Calculated properties

| compound | symmetry | case | method | remark | result | lab value |
|---|---|---|---|---|---|---|
| MoO3 | Cmcm | - | r²SCAN+rVV10 | - | theoretical band gap 0.34 eV | MoO3 (orthorhombic alpha-MoO3, Pnma): band gap 3.2 eV |
| Li8GeO6 | No. 185 | - | DFT (r2SCAN) | - | hole mass (harmonic mean over directions) 2.362 m_e | - |
| GeBiSbTe4 | No. 12 | - | DFT-PBEsol | - | shortest distance from Sb to its first shell of neighbours 3.009 Å; longest distance from Sb to its first shell of neighbours 3.256 Å | - |
| CdMnZnTe3 | Imm2 | - | DFT-PBEsol | - | lattice constant a 4.424 Å; lattice constant b 4.434 Å; lattice constant c 18.81 Å; density 5.541 g/cm³; mean distance to the nearest neighbour 2.687 Å | - |
| ordered AgCl0.75Br0.25 | No. 123 | - | DFT-PBEsol | - | energy of formation -0.27 eV per atom | - |
| rock-salt BaTe | - | - | PET-OMat-S+D3(BJ) (machine-learned potential) | without LO-TO splitting | top optical phonon 95 cm⁻¹ | - |
| Mo3VN4 | No. 164 | - | PET-OMat-S (machine-learned potential) | - | volume 9.8 Å³ per atom | - |
| AlGaO3 | No. 31 | +0.5% biaxial strain in the (001) plane | DFT-PBE | - | mean electron mass 0.38 electron masses | - |